DFT results

1. C3Si (P6_3mc): PBE volume 8.2 Å^3/atom
2. Se5S (P1), +2% uniaxial strain parallel to [001]: PET-OMat-S+D3(BJ) (machine-learned potential) volume 25.1 Å^3/atom
3. ordered Ga0.2Al0.8P (Imm2), P = 1 GPa: PBE volume 20.7 Å^3/atom
4. Cs3GaO3 (C2/m): MACE-MPA-0+D3(BJ) (machine-learned potential) volume 23.5 Å^3/atom
5. Li4Ag2ZnGe (R3m), -0.75% uniaxial strain parallel to [0001]: PBEsol volume 14.7 Å^3/atom
6. Hf5Zr3N8 (Cm): PBEsol volume 11.5 Å^3/atom
7. CoPt (Pm-3m): SevenNet-l3i5 (machine-learned potential) volume 13.6 Å^3/atom [expt.: CoPt (P4/mmm): volume = 13.34 Å³/atom (diffraction)]
8. hexagonal yttrium orthoaluminate (P6_3/mmc), P = 4 GPa: MACE-MPA-0 (machine-learned potential) volume 11.8 Å^3/atom [expt.: YAlO3 (P63/mmc) at ambient pressure: volume = 12.34 Å³/atom (diffraction)]
9. Li3AuCr2O6 (C2/m): PBE+U volume 9.9 Å^3/atom
10. B1 lead sulfide, biaxially strained by -0.75% in the (001) plane: PBE volume 26.7 Å^3/atom [expt.: unstrained PbS (Fm-3m): volume = 25.86 Å³/atom (120 K, diffraction)]
11. MgZnO2 (Pmmn), -2% biaxial strain in the (010) plane: PBEsol volume 9.3 Å^3/atom
12. NbSnSSe3 (P3m1): rev-vdW-DF2 volume 22.6 Å^3/atom
13. Fe2CoAl (P4/mmm): PBEsol volume 11.3 Å^3/atom
14. ScHf3Al12 (P4mm), -2% uniaxial strain parallel to [001]: SevenNet-l3i5 (machine-learned potential) volume 17.2 Å^3/atom
15. antimony sulfoiodide (SbSI) (Pnma): PBE+D3(BJ) volume 28.8 Å^3/atom [expt.: volume = 29.73 Å³/atom (diffraction)]
16. MgBi2SnO6 (R3): AM05 volume 13.6 Å^3/atom